DFT (r2SCAN) predicts that substitutional tantalum on the ytterbium site in rhombohedral Pd<sub>4</sub>Yb<sub>3</sub> (R-3, rhombohedral) (1 of 12 replaced) has a cell parameter a of 12.96 Å, a cell length c of 5.691 Å, an average distance from the dopant site to its 10 nearest neighbors of 2.821 Å and a relative change in volume per atom of -1.158 %.
r²SCAN+D3(BJ) predicts that substitutional lead on the antimony site in rhombohedral Bi<sub>2</sub>S<sub>3</sub>Sb<sub>2</sub> (R-3m, rhombohedral) (1 of 8 replaced) (remark: doubtful) has a cell length c of 40.01 Å.
PET-MAD-S 1.6 (machine-learned potential) predicts that tetragonal F<sub>4</sub>Tl<sub>2</sub>Zn (I4/mmm, tetragonal) has a mean atomic volume of 16.7 Å³/atom.
SCAN+rVV10 predicts that BaCu3In (I4mm) has an average DOS within approximately ±0.4 eV of the Fermi level of 0.444 states/eV per atom.
mBEEF gives a (001) slab of tetragonal Bi<sub>2</sub>CSc<sub>2</sub>Ti<sub>2</sub> (I4/mmm, tetragonal) (slab thickness = 22.3 Å) (remark: doubtful: it includes the strain energy of another functional's geometry) a surface energy γ of 0.53 J/m^2.
DFT (r2SCAN) predicts that a (001) film of PtCu2 (about 11 Å thick, with Ni for the outermost Cu) has an average DOS within approximately ±0.2 eV of the Fermi level of 0.694 states/eV per atom, a spin polarization near the Fermi level of -47.55 % and a maximum atom-resolved spin moment of 1.073 μB.
DFT-LDA gives rhombohedral Ag<sub>3</sub>AsCsPRb<sub>2</sub> (R3m, rhombohedral) a formation energy of -0.36 eV/atom.
HISS gives a (11-20) slab of trigonal C<sub>2</sub>HfSc<sub>3</sub>Sn<sub>2</sub> (P3m1, trigonal) (slab thickness = 6.7 Å) an average DOS within approximately ±0.2 eV of the Fermi level of 0.348 states/eV per atom.
DFT (r2SCAN) predicts that a (110)-cut slab of Ag<sub>2</sub>AlTi (ca. 8 Å thick, outermost titanium exchanged for tungsten) (remark: doubtful) has an average DOS within approximately ±0.2 eV of the Fermi level of 0.806 states/eV per atom.
sX-LDA predicts that monoclinic Cl<sub>4</sub>HgIn<sub>2</sub>Pb (C2/m, monoclinic) has a calculated minimum vertical band gap of 2.353 eV.
r²SCAN+SOC predicts that substitutional gallium on the aluminum site in L21 AlCu<sub>2</sub>Ti (1 of 8 replaced) has a substitution energy E<sub>sub</sub> of 0.28 eV.
DFT (r2SCAN) predicts that substitutional silicon on the phosphorus site in orthorhombic GeMg<sub>3</sub>P<sub>4</sub>Rb<sub>2</sub> (C222, orthorhombic) (1 of 16 replaced) has a net spin magnetic moment per cell of 1 μB and a maximum atom-resolved spin moment of 0.290 μB.
r²SCAN+rVV10 gives neutral antisite selenium on the tellurium sublattice in monoclinic Pt<sub>3</sub>S<sub>2</sub>Se<sub>2</sub>Te<sub>2</sub> (C2/m, monoclinic) (27-atom cell, μ<sub>i</sub> = μ<sub>i</sub>(pure element)) a defect formation energy of -0.14 eV.
HSEsol predicts that monoclinic Pt<sub>4</sub>Rh<sub>3</sub>Ru<sub>2</sub> (C2/m, monoclinic) has an average DOS within approximately ±0.2 eV of the Fermi level of 0.870 states/eV per atom.
HSE06@PBE predicts that the (101) surface of NaReO4 (I41/a) (9.8 Å film) has a calculated band gap of 5.43 eV.
DFT (PBEsol) predicts that a neutral Co-on-Ti antisite in TiMoCo6 (Pmm2) (32-atom cell) has an average DOS within approximately ±0.4 eV of the Fermi level of 1.246 states/eV per atom, a spin polarization near the Fermi level of -13.27 %, a net spin magnetic moment per cell of 15.49 μB and a maximum atom-resolved spin moment of 1.226 μB.
r²SCAN+rVV10 gives a (100) slab of tetragonal Cu<sub>2</sub>Ni<sub>5</sub>Ti (I4/mmm, tetragonal) (slab thickness = 7.2 Å) a surface energy γ of 2.68 J/m^2.
hybrid DFT (HSE06) predicts that a (110) slab of tetragonal Co<sub>5</sub>Mn (P4/mmm, tetragonal) (slab thickness = 10.3 Å) has a calculated band gap of 0.00 eV.
DFT (PBEsol) predicts that a (110) slab of cubic CaF<sub>6</sub>W (Fm-3m, cubic) (slab thickness = 8.9 Å) has a surface energy γ of 0.47 J/m^2.
DFT (PBEsol) gives the (10-10) surface of Y3PdAl3Si2 (P-62m) (5.9 Å film) a workfunction of 3.21 eV.
hybrid DFT (HSE06) gives a two-dimensional (2D) nanosheet of trigonal Bi<sub>2</sub>Ge<sub>2</sub>S<sub>5</sub> (P-3m1, trigonal) (2-layer) a calculated minimum vertical band gap of 1.088 eV.
hybrid DFT (HSE06) predicts that cubic H<sub>6</sub>RuSr<sub>2</sub> (Fm-3m, cubic) has a mean atomic volume of 12.1 Å³/atom. Experimentally, it has a volume of 12.19 Å³/atom (diffraction).
hybrid DFT (HSE06) predicts that a (001) slab of monoclinic AlO<sub>4</sub>W (P2<sub>1</sub>/c, monoclinic) (slab thickness = 10.0 Å) (remark: doubtful) has a conduction band minimum below the vacuum level of 4.19 eV.
SG4 gives hexagonal CaInMg (P-62m, hexagonal) (remark: doubtful: it includes the strain energy of another functional's geometry) a formation energy of -0.34 eV/atom.